Computed values

Within r²SCAN, Hf3PdAu2Al3 in R3m (spin-unpolarized) is found to have a heat of formation of -0.60 eV/atom. Within r²SCAN, K3Ba3CrAs4 in P63mc is found to have a heat of formation of -0.90 eV/atom. Sr2Ca in P-3m1 was studied in r2SCAN+rVV10, where its heat of formation equals 0.01 eV/atom. Within r2SCANh, calcium zinc oxysulfide in R3m is found to have a heat of formation of -2.03 eV/atom. Within r2SCAN+D4, SbPH3Cl3 in P21/m is found to have a heat of formation of -0.57 eV/atom. BaV8O20 in P2 was studied in r2SCAN+U, where its heat of formation equals -2.43 eV/atom. Within r2SCAN+rVV10, aluminum chloride in P21/c is found to have a heat of formation of -1.78 eV/atom. Measurements on AlCl3 (C2/m) find a formation enthalpy of -704.3 kJ/mol (298.15 K, evaluated thermochemical table). Within HSE, LiAsSe2 in Cc is found to have a heat of formation of -0.61 eV/atom. Within r2SCAN+rVV10, Mg3TeSeS in Cc is found to have a heat of formation of -1.36 eV/atom. Within r²SCAN, TiFe6Zn2Ga4 in Immm is found to have a heat of formation of -0.14 eV/atom. Within r²SCAN, Nb3MnCo4B2 in P4/mbm is found to have a heat of formation of -0.29 eV/atom. Within r²SCAN, CsRuO3 in P-6m2 is found to have a heat of formation of -1.40 eV/atom.